Computed values

[DFT-LDA] intermetallic Al4Ga (space group I4/m): density of states N(E) averaged over approximately E_F ± 0.2 eV = 0.390 states/eV per atom
[r2SCAN meta-GGA] hafnium titanium niobium nitride Hf2Ti3NbN6 (space group P-3m1): a-axis lattice constant = 3.096 angstrom, cell parameter along the c axis = 15.09 angstrom, mass density = 8.980 g/cm3, average nearest-neighbour interatomic distance = 2.166 angstrom
[TM] HgInPSe (space group R3m): V/N = 27.1 A^3/atom
[DFT (PBEsol)] intermetallic TiCrMo (space group Imma): density of states N(E) averaged over approximately E_F ± 0.2 eV = 0.590 states/eV per atom
[HSE06 hybrid DFT] Eu2Mg2SiGe (space group Pmc21): ΔH_f = -0.55 eV per atom
[DFT-LDA] In8P4As3Sb (space group P3m1): V/N = 27.0 A^3/atom
[PET-OMat-S (machine-learned potential)] cesium gold bromide Cs5AuBr4 (space group I4/mmm) (remark: without LO-TO splitting): top zone-centre optical mode = 86 cm^-1
[LAK] intermetallic Mg2AuZn3 (space group R-3m): density of states N(E) averaged over approximately E_F ± 0.2 eV = 0.234 states/eV per atom
[DFT (PBEsol)] Al2NP (space group R3m), at 10 GPa (remark: without LO-TO splitting): top zone-centre optical mode = 691 cm^-1
[r²SCAN-L] Mg3BeSeTe3 (space group Pmm2): ΔH_f = -0.93 eV per atom
[r2SCAN meta-GGA] TiNi3Pt (space group Cm): ΔH_f = -0.41 eV per atom
[DFT (PBEsol)] tin germanide Sn3Ge2 (space group R3m): V/N = 29.9 A^3/atom
[HSE06 hybrid DFT] B20 MnSi (space group P213) (remark: doubtful): V/N = 12.6 A^3/atom [measured: volume = 11.82 Å³/atom (diffraction)]
[DFT (PBEsol)] AuS2Cl (space group C2221): hole effective mass m_h* harmonically averaged over directions = 1.513 m_0
[N12] Al4AsSbBi2 (space group P2/m): density of states N(E) averaged over approximately E_F ± 0.2 eV = 0.406 states/eV per atom
[r²SCAN+D3(BJ)+SOC] HgCd2SSe2 (space group P3m1) (remark: doubtful: the gap is so narrow that the bands may be inverted): effective mass of electrons = 0.05 m_0